{"compound": "IrCoNiAl3", "space_group": "P3m1", "method": "PBEsol", "direction-averaged resistivity scaling figure of merit (ρ0λ) [10⁻¹⁶ Ω m²]": 10.73, "basal-plane resistivity scaling figure of merit (ρ0λ) [10⁻¹⁶ Ω m²]": 10.66, "ρ × λ parallel to the c axis [10⁻¹⁶ Ω m²]": 10.89}
{"compound": "β-carborundum", "experiment": "smallest direct gap = 6.0 eV (3C, 298 K)", "method": "HSE06", "theoretical Eg (direct) [eV]": 5.739}
{"compound": "L10 MnPd", "space_group": "No. 123", "experiment": "MnPd (CuAuI type, P4/mmm): ordered moment = 4.4 μB (for Mn, 298 K, neutron diffraction)", "method": "PBEsol", "D(E) averaged from about 0.4 eV below to about 0.4 eV above EF [states/eV per atom]": 0.492, "maximum local spin moment [Bohr magnetons]": 3.673}
{"compound": "Pd1 Pt1 Si2", "space_group": "No. 26", "method": "PET-OMAD-S (machine-learned potential)", "cell volume per atom [Å3/atom]": 14.7}
{"compound": "PtNiTe2", "space_group": "P-3m1", "method": "PBE", "remark": "without LO-TO splitting", "top zone-centre optical mode [cm-1]": 181}
{"compound": "K2Na3Ag3Se4", "space_group": "Cm", "system": "+2% biaxial strain in the (001) plane, other dimensions held", "method": "PET-OMat-S+D3(BJ) (machine-learned potential)", "total energy per atom referenced to zero strain [meV per atom]": 3.878, "average of the two in-plane principal stresses (tension taken as positive) [GPa]": 1.115}
{"compound": "Mg3 O8 Zn5", "space_group": "No. 6", "system": "uniaxially strained by +2% along [001], zero transverse strain", "method": "LDA", "average nearest-neighbor distance ⟨dNN⟩ [Å]": 1.961, "d_min(O–first shell) [Å]": 1.951, "maximum distance from O to its first-shell neighbors [Å]": 1.984}
{"compound": "Al2 O6 Sc1 Y1", "space_group": "No. 121", "method": "GW (G0W0 from PBE)", "theoretical Eg [eV]": 5.10}
{"compound": "MnCo7", "space_group": "P4/mmm", "method": "PET-OMat-S (machine-learned potential)", "cell volume per atom [Å3/atom]": 11.0}
{"compound": "Ni3 Sn1", "space_group": "No. 225", "experiment": "volume = 13.37 Å³/atom (diffraction)", "method": "r2SCAN", "cell volume per atom [Å3/atom]": 12.6}
{"compound": "Pb1 Se2 Zn1", "space_group": "No. 166", "method": "PBEsol", "lowest q = 0 optical phonon frequency ν_opt (minus sign if imaginary) [cm-1]": 32.34}
{"compound": "Na6MnCl8", "space_group": "Fm-3m", "system": "+1.5% uniaxial strain along [110]", "method": "PBEsol", "remark": "doubtful", "hole conductivity effective mass (directional harmonic mean) [mₑ]": 3.489}
{"compound": "Mn1 Ni9 Pt2", "space_group": "No. 123", "method": "r2SCAN", "magnetization M [μ_B/atom]": 0.93}
{"compound": "HfZrO4", "space_group": "P-4m2", "system": "+2% uniaxial strain along [110]", "method": "PBEsol", "theoretical Eg (direct) [eV]": 4.106}
{"compound": "As3 Ga1 In2", "space_group": "No. 44", "method": "SevenNet-l3i5 (machine-learned potential)", "remark": "without LO-TO splitting", "top zone-centre optical mode [cm-1]": 221}
{"compound": "1T-stannic sulfide", "system": "sheared by +1.8% between the [1-100] and [0001] axes", "method": "PBE+D3(BJ)", "total energy per atom referenced to zero strain [meV per atom]": 0.242, "shear stress τ [GPa]": 0.192}
{"compound": "HfN", "space_group": "P63/mmc", "system": "-0.8% uniaxial strain along [0001]", "method": "PET-MAD-S 1.6 (machine-learned potential)", "lowest q = 0 optical phonon frequency ν_opt (minus sign if imaginary) [cm-1]": 134.1}
{"compound": "Mg1 S2 Se1 Zn2", "space_group": "No. 156", "system": "4 GPa", "method": "HSEsol", "theoretical Eg (direct) [eV]": 2.928}
{"compound": "cadmium indium selenide", "space_group": "No. 42", "method": "PBEsol", "cell volume per atom [Å3/atom]": 28.0}
{"compound": "cubic perovskite calcium metastannate", "system": "10 GPa", "experiment": "CaSnO3 (Pm-3m) at ambient pressure: a = 3.8 Å (diffraction); CaSnO3 (perovskite type, Pnma) at ambient pressure: density = 5.572 g/cm³ (X-ray cell volume)", "method": "PBEsol", "lattice constant a [Å]": 3.951, "density ρ [g cm⁻³]": 5.568, "average nearest-neighbor distance ⟨dNN⟩ [Å]": 2.139, "mean bond length between the Ca site and its 12 nearest neighbours [Å]": 2.794}
{"compound": "O4 Ta1 W1", "space_group": "No. 65", "method": "PBE", "remark": "doubtful: it includes the strain energy of another functional's geometry", "ΔHf [eV per atom]": -2.16}
{"compound": "C2 Mn6 Si1 Sn1", "space_group": "No. 123", "system": "ε_biax = -1.2% in the (001) plane", "method": "PBEsol", "lattice constant a [Å]": 5.299, "c lattice constant [Å]": 3.793, "density ρ [g cm⁻³]": 7.804, "average nearest-neighbor distance ⟨dNN⟩ [Å]": 2.030, "d_min(Si–first shell) [Å]": 2.608, "maximum distance from Si to its first-shell neighbors [Å]": 2.649}
{"compound": "cubic dicopper sulfide", "experiment": "Cu2S (P43212): volume = 15.02 Å³/atom (diffraction)", "method": "PBE", "cell volume per atom [Å3/atom]": 14.5}
{"compound": "C15 TaCo2", "space_group": "Fd-3m", "system": "+2.4% uniaxial strain along [001]", "method": "EAM (force field)", "total energy per atom referenced to zero strain [meV per atom]": 3.554, "uniaxial stress (tension positive) [GPa]": 3.664}